compound  space group  system  method  remark  result  experiment
orthorhombic praseodymium scandate  -  -  optB86b-vdW  -  E_form -3.69 eV/atom  -
pyrite-type SiP2  Pa-3  -  r²SCAN+D3  -  E_form -0.19 eV/atom  -
K2ZnSn2Se6  No. 130  -  PBE  -  E_form -0.73 eV/atom  -
L12 Fe3Pt  -  -  AM05  -  Fe spin magnetic moment m_s 2.13 μ_B; Pt spin magnetic moment m_s 0.04 μ_B  ordered moment 2.7 μB (Cu3Au type, for Fe, 4.2 K, atomically ordered), ordered moment 0.5 μB (ordered fcc, for Pt)
La4InSbS9  No. 92  -  HSE06  -  calculated E_g 3.21 eV  optical gap 2.07 eV
α-antimony telluride  -  -  MS2  -  bulk modulus B 10 GPa  bulk modulus 44.8 GPa (single crystal)
gamma-Ni31Si12  -  -  rVV10  -  magnetic moment 0.00 μB per atom  -
NaCl-type gadolinium nitride  -  -  vdW-DF2  -  E_form -1.68 eV/atom  formation enthalpy -331 kJ/mol (rock salt)
hexagonal Laves phase TaFe2  -  -  BEEF-vdW  -  length of lattice vector a 4.809 angstrom; c lattice constant 7.931 angstrom  a = 4.816, c = 7.868 Å (C14)
orthorhombic tungsten ditelluride  -  -  vdW-DF2  -  magnetic moment 0.00 μB per atom  -
gamma-silicon nitride  -  -  rVV10  -  E_form -0.91 eV/atom  formation enthalpy -776 kJ/mol, or -1.149 eV/atom (powder, oxide melt drop solution calorimetry)
C12A7  No. 82  -  HSEsol  without LO-TO splitting  highest optical phonon frequency at Γ 946 cm^-1  -
manganese orthosilicate  No. 62  -  PBEsol  -  E_form -1.92 eV/atom  formation enthalpy -1728 kJ/mol (tephroite, 298 K)
RbBiGeS4  P21/c  -  PBE+D3  -  length of lattice vector a 6.553 angstrom; lattice parameter b 6.739 angstrom; c lattice constant 17.880 angstrom; interaxial angle β 108.58 degrees  -
BaTm2ZnO5  No. 62  -  r²SCAN0  -  volume per atom 13.1 Å^3/atom  volume 13.57 Å³/atom (diffraction)
chalcopyrite silver gallium sulfide  -  r²SCAN-relaxed geometry  PBEsol  on the structure from r²SCAN, of the electrons alone, at long wavelengths  RI 2.71; birefringence magnitude 0.0609  refractive index 2.4 (chalcopyrite, mid-infrared), size of the birefringence 0.053 (single crystal, negative uniaxial)
A-lanthanum oxide  -  -  B3LYP  -  bulk modulus B 117 GPa  bulk modulus 113 GPa (A-type hexagonal)
cesium bismuth telluride  No. 12  -  MS2  -  volume per atom 36.6 Å^3/atom  volume 36.49 Å³/atom (293 K, diffraction)
CsAg5Te3  No. 136  geometry: r2SCAN-rVV10  r²SCAN0  -  calculated E_g 1.33 eV  -
orthorhombic BaI2  Pnma  -  r²SCAN+D4  -  length of lattice vector a 8.928 angstrom; lattice parameter b 5.318 angstrom; c lattice constant 10.730 angstrom  a = 8.922, b = 5.304, c = 10.695 Å (diffraction, on the paper's own axes)
iridium diselenide  No. 62  -  r²SCAN0  -  calculated minimum direct band gap 1.94 eV  -
M-type hexaferrite PbFe12O19  -  -  HSE06  -  Fe spin magnetic moment m_s 4.00 μ_B; O spin magnetic moment m_s 0.39 μ_B  -
chromium(II) fluoride  No. 14  -  PBEsol  -  volume per atom 13.0 Å^3/atom  volume 12.96 Å³/atom (diffraction)
copper aluminate spinel  -  -  vdW-DF2  -  volume per atom 10.1 Å^3/atom  volume 9.33 Å³/atom (diffraction)
KSb  No. 14  geometry: r2SCAN-rVV10  G0W0 from r²SCAN  -  calculated minimum direct band gap 1.58 eV  band gap 0.9 eV
barium chromate(V)  No. 166  -  r2SCAN  -  length of lattice vector a 5.745 angstrom; c lattice constant 21.393 angstrom  a = 5.742, c = 21.387 Å (rhombohedral R-3m, hexagonal axes, 300 K, hexagonal setting, powder neutron diffraction)
TlGaTe2  I4/mcm  -  optB88-vdW  -  longitudinal sound velocity 2.54 km s⁻¹; shear wave velocity 1.43 km s⁻¹; Debye temp. 148 K  Debye temperature 155 K (TlSe type)
strontium pyroniobate  No. 36  -  RPBE  -  ε_inf 4.44  -
cubic iron disulfide  -  -  r2SCAN  -  longitudinal sound velocity 8.31 km s⁻¹; shear wave velocity 5.35 km s⁻¹; Debye temp. 738 K  longitudinal speed of sound 8.4 km/s (pyrite), transverse speed of sound 5030 m/s (pyrite), Debye temperature 645 K (pyrite, calorimetric)
EuGa2Se4  No. 70  -  optB88-vdW  -  calculated E_g 0.00 eV  -
CdI2-type magnesium iodide  No. 164  -  HSE06  -  E_form -1.21 eV/atom  formation enthalpy -1.24 eV/atom (298 K)
half-Heusler HfPdSn  No. 216  -  HSEsol  -  E_form -0.90 eV/atom  -